DFT results

ScAl3N4 (P3m1) / r2SCAN meta-GGA / crystallographic density Dx: 3.322 g/cm^3 / average nearest-neighbor distance: 1.912 angstrom / unit-cell edge length a: 3.195 angstrom / lattice parameter c: 10.28 angstrom / mean bond length between the Sc site and its 4 nearest neighbours: 2.045 angstrom
MgAlB4 (P6/mmm), 1 + 1 superlattice / DFT (PBEsol) / crystallographic density Dx: 2.947 g/cm^3 / average nearest-neighbor distance: 1.974 angstrom / unit-cell edge length a: 3.029 angstrom / lattice parameter c: 6.700 angstrom / mean Mg–neighbor distance (12 nearest neighbors): 2.498 angstrom / mean Al–neighbor distance (12 nearest neighbors): 2.349 angstrom [expt.: MgAlB4 (P6/mmm): a = 3.044, c = 6.712 Å (16 K, synchrotron X-ray powder diffraction)]
CsNaLi4AsP (Pmm2) / HSE06 hybrid DFT / crystallographic density Dx: 2.591 g/cm^3 / average nearest-neighbor distance: 2.727 angstrom / unit-cell edge length a: 4.360 angstrom / lattice parameter b: 6.589 angstrom / lattice parameter c: 6.461 angstrom / mean bond length between the Na site and its 20 nearest neighbours: 3.867 angstrom
Zr8Ni3Ge (P422) / r2SCAN meta-GGA / crystallographic density Dx: 7.189 g/cm^3 / average nearest-neighbor distance: 2.707 angstrom / unit-cell edge length a: 6.570 angstrom / lattice parameter c: 5.235 angstrom / mean bond length between the Ni site and its 10 nearest neighbours: 2.747 angstrom
hollandite TiO2 (I4/m) / r2SCAN meta-GGA / crystallographic density Dx: 3.449 g/cm^3 / average nearest-neighbor distance: 1.881 angstrom / unit-cell edge length a: 10.20 angstrom / lattice parameter c: 2.960 angstrom / mean bond length between the Ti site and its 6 nearest neighbours: 1.968 angstrom [expt.: density = 3.46 g/cm³ (hollandite TiO2(H)), a = 10.161, c = 2.97 Å (hollandite TiO2(H))]
AlGaN2 (P-4m2) / DFT (PBEsol) / crystallographic density Dx: 4.743 g/cm^3 / average nearest-neighbor distance: 1.914 angstrom / unit-cell edge length a: 3.141 angstrom / lattice parameter c: 8.851 angstrom / mean bond length between the Ga site and its 4 nearest neighbours: 1.943 angstrom
FeCu3Si6N6 (P-31m) / r2SCAN meta-GGA / crystallographic density Dx: 2.544 g/cm^3 / average nearest-neighbor distance: 1.636 angstrom / unit-cell edge length a: 6.613 angstrom / lattice parameter c: 8.601 angstrom / avg. 1NN shell distance (Si site): 1.561 angstrom
Y3AgAl3Si2 (P-62m) / r2SCAN meta-GGA / crystallographic density Dx: 4.749 g/cm^3 / average nearest-neighbor distance: 2.762 angstrom / unit-cell edge length a: 6.951 angstrom / lattice parameter c: 4.277 angstrom / mean bond length between the Ag site and its 9 nearest neighbours: 2.786 angstrom
Hf6Mo3Tl2In (Cmmm) / r2SCAN meta-GGA / crystallographic density Dx: 12.95 g/cm^3 / average nearest-neighbor distance: 2.917 angstrom / unit-cell edge length a: 4.886 angstrom / lattice parameter b: 14.67 angstrom / lattice parameter c: 6.736 angstrom / mean In–neighbor distance (14 nearest neighbors): 3.222 angstrom
W2NbB2 (P4/mbm) / r2SCAN meta-GGA / crystallographic density Dx: 13.52 g/cm^3 / average nearest-neighbor distance: 2.219 angstrom / unit-cell edge length a: 6.103 angstrom / lattice parameter c: 3.181 angstrom / mean bond length between the Nb site and its 4 nearest neighbours: 2.465 angstrom
In7P2Sb5 (R3m) / r2SCAN meta-GGA / crystallographic density Dx: 5.394 g/cm^3 / average nearest-neighbor distance: 2.715 angstrom / unit-cell edge length a: 4.508 angstrom / lattice parameter c: 77.39 angstrom / mean bond length between the In site and its 4 nearest neighbours: 2.764 angstrom
Li3SO4F (P-43m) / HSE06 hybrid DFT / crystallographic density Dx: 2.465 g/cm^3 / average nearest-neighbor distance: 1.788 angstrom / unit-cell edge length a: 4.506 angstrom / mean Li–neighbor distance (6 nearest neighbors): 2.191 angstrom